Calculations on GeO7Sc2Si (#8) (under biaxial strain of -1.6% in the (001) plane) with PET-OMat-S (machine-learned potential) yield an E_strain of 3.636 meV atom⁻¹ and an avg. in-plane stress (+ = tension) of -2.936 GPa. With DFT-r2SCAN, we obtain for AlLi2Ni3O6 (#5) a magnetic moment per atom of 0.4 μ_B/atom. Calculations on Bi2CaCu2O8Sr2 (#139) with PBE+D3(BJ) yield a length of lattice vector a of 3.731 Å, a lattice parameter c of 30.95 Å, a density ρ of 6.846 g/cm3 and an average nearest-neighbor distance of 2.158 Å. In the lab, it shows a = 3.836 Å and a density of 6.4 g/cm³ (2212). Calculations on ordered W0.5Mo0.5SSe (#156) with WC yield an average electron effective mass of 0.53 m_0. Calculations on GaO4Ta (#13) (using the InTaO4 cell parameters) with DFT-PBEsol (remark: without LO-TO splitting) yield a highest optical phonon frequency at Γ of 694 cm^-1. Calculations on ordered Tl2CTe0.5Se0.5 (#160) with PET-OMAD-S (machine-learned potential) yield a volume of 25 Å³ per atom. Calculations on Cu2Li2MoS4 (#121) with PET-OMat-S (machine-learned potential) yield a VRH shear modulus G of 23.13 GPa, a Hill-averaged Young's modulus of 59.72 GPa, an elastic modulus C11 of 76.34 GPa, an elastic modulus C12 of 32.15 GPa, an elastic modulus C13 of 35.36 GPa and an elastic modulus C33 of 70.00 GPa. With RPBE, we obtain for ThCr2Si2-type As2BaPd2 (#139) a density of electronic states g(E) within roughly 0.2 eV on either side of the Fermi level of 0.480 states/eV per atom. With DFT-r2SCAN, we obtain for MoO2 (#227) a density ρ of 6.151 g/cm3, an average nearest-neighbor distance of 2.042 Å, a length of lattice vector a of 8.206 Å and an average Mo-site bond length (6 nearest neighbors) of 2.042 Å. Experiment gives MoO2 (P21/c) a density of 6.47 g/cm³ (given as specific gravity). Calculations on an ultrathin sheet of CdCl6Ti with PET-OMat-S (machine-learned potential) yield a softest optical mode frequency at q = 0 (negative if unstable) of 32.90 cm^-1. Calculations on GeZrSi2O8 (I-4m2) with DFT-PBE yield a mh* (harmonic average over directions) of 2.102 m_0. Calculations on Al2BInN4 (#111) with DFT-PBEsol yield a static relative permittivity of 11. With DFT-PBEsol, we obtain for ScAlO3 (R32) (+2% biaxial strain in the (0001) plane) a calculated minimum direct band gap of 3.960 eV. With DFT-PBE, we obtain for LuN3Sc2 (#71) a volume of 12 Å³ per atom. With rev-vdW-DF2, we obtain for hexagonal BN a softest optical mode frequency at q = 0 (negative if unstable) of 36.19 cm^-1. With DFT-PBEsol, we obtain for HgPb2Sn2Te5 (#99) (under 1 GPa pressure) (remark: doubtful) a density of electronic states g(E) within roughly 0.2 eV on either side of the Fermi level of 0.311 states/eV per atom. Calculations on ordered In1.5Ga0.5S3 (#146) with PBE+D3(BJ) yield a volume of 21 Å³ per atom. With DFT-PBEsol, we obtain for ordered Mg0.5Zn0.5Se (#156) (under biaxial strain of +0.8% in the (0001) plane) a calculated band gap of 1.5 eV. With MACE-MPA-0 (machine-learned potential), we obtain for ordered TiSi0.75Ge0.25 (#69) (uniaxial [001] strain of -1.2%) an E_strain of 0.369 meV atom⁻¹ and a uniaxial stress σ (positive in tension) of -0.648 GPa. Calculations on NbO4Y (#115) with DFT-PBE yield a volume of 12 Å³ per atom. In the lab, NbO4Y (C2/c) shows a volume of 12.36 Å³/atom (diffraction). Calculations on an ultrathin sheet of C2CoN2S2 (ΔL/L0 = +6% along the in-plane direction orthogonal to a shortest lattice vector, other dimensions clamped) with DFT-PBEsol yield a magnetic moment per atom of 0.1 μ_B/atom. With DFT-r2SCAN, we obtain for LuO4Ta (#115) (remark: doubtful) an average electron effective mass of 0.73 m_0. With DFT (LDA), we obtain for Br4Cl2Cs2Sn (#139) (remark: doubtful) a mh* (harmonic average over directions) of 0.862 m_0. With optB88-vdW, we obtain for cubic BaO3Zr (#221) (shear strain of +2.25% between the [001] and [110] directions) an average electron effective mass of 0.50 m_0.